First-principles data

In experiments on YAsO4 (I41/amd), the highest zone-centre phonon is 888 cm⁻¹ (powder, Raman). chernovite (yttrium arsenate) was studied in PET-OMAD-S (machine-learned potential) (remark: without LO-TO splitting), where its highest-frequency Γ mode without LO–TO splitting equals 851 1/cm.

Experimentally, unstrained BaO2 (I4/mmm) has a highest zone-centre phonon of 843 cm⁻¹ (powder, Raman). tetragonal barium peroxide ((001) in-plane biaxial strain of -1.2%) was studied in SevenNet-0 (machine-learned potential) (remark: without LO-TO splitting), where its highest-frequency Γ mode without LO–TO splitting equals 862 1/cm.

γ-titanium aluminide [P4/mmm] ((001) in-plane biaxial strain of +3%) was studied in revPBE (remark: without LO-TO splitting), where its highest-frequency Γ mode without LO–TO splitting equals 301 1/cm.

Within PET-MAD-S 1.6 (machine-learned potential), tetragonal SiTiN2 [P4/nmm] (remark: without LO-TO splitting) is found to have a highest-frequency Γ mode without LO–TO splitting of 795 1/cm.

Within PET-OMAD-S (machine-learned potential), tetragonal ordered GaP0.5Sb0.5 [P-4m2] (remark: without LO-TO splitting) is found to have a highest-frequency Γ mode without LO–TO splitting of 319 1/cm.

Within DFT-PBEsol, rock-salt hafnium mononitride (remark: without LO-TO splitting) is found to have a highest-frequency Γ mode without LO–TO splitting of 503 1/cm.

Within PET-OMat-S (machine-learned potential), tetragonal ordered Hf0.5Ti0.5Ge [P4/mmm] (remark: without LO-TO splitting) is found to have a highest-frequency Γ mode without LO–TO splitting of 249 1/cm.

3R-CuRhO2 was studied in DFT-PBE (remark: without LO-TO splitting), where its highest-frequency Γ mode without LO–TO splitting equals 654 1/cm.